LiAgCrF₆ in No. 163 by r²SCAN -> largest spin moment on one atom 2.730 μB
K₂CuF₄ in No. 12, on the lattice of K2AgF4 by r²SCAN -> largest spin moment on one atom 0.752 μB
CrFe3O6 in R3, +2% biaxial strain in the (0001) plane, other dimensions held by GGA-PBEsol -> largest spin moment on one atom 3.689 μB
CuAlSb₄O₁₂ in No. 10 by HSE -> largest spin moment on one atom 0.095 μB
rhombohedral Cr2Se3 in R-3, -1.2% biaxial strain in the (0001) plane by r²SCAN -> largest spin moment on one atom 3.246 μB [experiment: unstrained Cr2Se3 (R-3): ordered moment = 2.6 μB (for Cr, 6.5 K, quoted from the magnetic structure study of Adachi et al.)]
LiFeF4 in Cmmm by LAK (remark: not the ground state) -> largest spin moment on one atom 4.299 μB
Bi₂FeAlO₆ in No. 146 by rSCAN -> largest spin moment on one atom 4.092 μB
CoCrO₄ in No. 62 by r²SCAN -> largest spin moment on one atom 2.444 μB
MnSb₂Se₂Te₂, isolated sheet by LDA -> largest spin moment on one atom 4.179 μB
Ti2VS4Se2 in P3m1 by HSE -> largest spin moment on one atom 1.231 μB
K₂LaV₂O₇ in No. 11 by PBE+U -> largest spin moment on one atom 0.990 μB
CoBi₂O₄ in No. 135 by r²SCAN -> largest spin moment on one atom 2.670 μB
A15 V₃Co, on the lattice of V3Rh by RPBE -> largest spin moment on one atom 0.000 μB
La4MnFe3O12 in P-1 by r²SCAN -> largest spin moment on one atom 4.010 μB
BaMnF₄ in No. 36 by GGA-PBE -> largest spin moment on one atom 4.566 μB [experiment: ordered moment = 4.8 μB (for Mn, neutron diffraction)]
rutile FeF₂, +0.5% uniaxial strain along [001] by GGA-PBE -> largest spin moment on one atom 3.605 μB, energy relative to the unstrained cell 0.086 meV/atom, uniaxial stress, positive in tension 0.430 GPa [experiment: unstrained FeF2 (P42/mnm): ordered moment = 4.05 μB (for Fe, at a low temperature)]